Simulation summary

Formula  Symmetry  Case  Functional  Remark  Highest zone-center phonon frequency [cm⁻¹]  experimental value
MgSb4O8  P-1  on the lattice of MgBi4O8  r²SCAN  without LO-TO splitting  618  -
ZrSe2  P21/m  -  PBEsol  without LO-TO splitting  238  -
Rh3Sn intermetallic  I4/mmm  (100) in-plane biaxial strain of -1%  SevenNet-l3i5 (machine-learned potential)  without LO-TO splitting  186  -
Sn5GeSi4C2  Cm  (001) in-plane biaxial strain of +1%  r²SCAN  without LO-TO splitting  773  -
Mo4W5 intermetallic  P-3m1  -  r²SCAN  without LO-TO splitting  257  -
yttrium gold silicide YAu2Si2  I4/mmm  applied [110]–[001] shear of +6.75%  HSE06  without LO-TO splitting  494  -
cesium tin thallium chloride CsSnTlCl6  P312  -  PET-MAD-S 1.6+D3(BJ) (machine-learned potential)  without LO-TO splitting  243  -
MoGeO2  C2/m  -2% biaxial strain in the (010) plane  LDA  without LO-TO splitting  637  -
Ga2Al2P3Sb  Amm2  -  PET-MAD-S 1.6 (machine-learned potential)  without LO-TO splitting  409  -
KCl2F  P4/mmm  on the lattice of RbCl2F  LDA  without LO-TO splitting  450  -
TiV4W intermetallic  F-43m  (001) in-plane biaxial strain of +2%  PBEsol  without LO-TO splitting  390  -
BaB2SnO6  R-3  -1.5% biaxial strain in the (0001) plane  PBEsol  without LO-TO splitting  1237  -
scandium aluminum gallium nitride ScAl2Ga2N5  R3m  -  MACE-MPA-0 (machine-learned potential)  without LO-TO splitting  759  -
CdAs2PbO6  R3  -  PBEsol  without LO-TO splitting  721  -
strontium cadmium oxide Sr2CdO3  Immm  -  MACE-MPA-0 (machine-learned potential)  without LO-TO splitting  379  -
griceite (lithium fluoride)  -  (110) in-plane biaxial strain of -0.8%  PBEsol  without LO-TO splitting  338  unstrained LiF (Fm-3m): highest zone-centre phonon 305.2 cm⁻¹
PbRuF6  R-3  -  r²SCAN  doubtful: the run may have ended in a false, metastable or unconverged electronic or spin state; without LO-TO splitting  599  -
barium rhodium cobalt antimonide BaRhCoSb2  I-4m2  -  PBEsol  without LO-TO splitting  225  -
yttrium manganese silicide YMnSi  P4/nmm  -  r²SCAN  without LO-TO splitting  352  -
V2Sn intermetallic  I4/mmm  (100) in-plane biaxial strain of +2%  r²SCAN  without LO-TO splitting  287  -
Ta3Ge5As  C2  -  PBEsol  without LO-TO splitting  255  -
BaF2  P-62m  -  r²SCAN  without LO-TO splitting  348  BaF2 (fluorite, Fm-3m): highest zone-centre phonon 240.9 cm⁻¹ (single crystal, 300 K, Raman spectroscopy)
Ti2Rh intermetallic  I4/mmm  (100) in-plane biaxial strain of +0.5%  PBEsol  without LO-TO splitting  343  -
CdRh2In intermetallic  Fm-3m  -  HSE06  without LO-TO splitting  190  -
Ir2CuAl intermetallic  P4mm  -  PBEsol  without LO-TO splitting  340  -
Sn3TaC  Pm-3m  -  PBEsol  without LO-TO splitting  396  -
PdSnIn2 intermetallic  Cmmm  -  LDA  doubtful: it relaxed to a cell whose proportions differ from the given one's by over 8%; without LO-TO splitting  181  -
cadmium silver tin telluride CdAg2SnTe4  I-42m  using the CuAg2SnTe4 cell parameters  MACE-MPA-0 (machine-learned potential)  without LO-TO splitting  188  -
InAu2AsS4  P1  -  r²SCAN  without LO-TO splitting  367  -
NiRh2Zn3  P4/mmm  -  PBEsol  without LO-TO splitting  240  -
tungsten molybdenum aluminum carbide W3Mo3Al2C4  P-3m1  -  PET-OMat-S (machine-learned potential)  without LO-TO splitting  637  -
diamond (carbon)  -  -0.5% [110] uniaxial strain  PBEsol  without LO-TO splitting  1323  unstrained C (diamond, Fd-3m): highest zone-centre phonon 1332 cm⁻¹ (single crystal, Raman)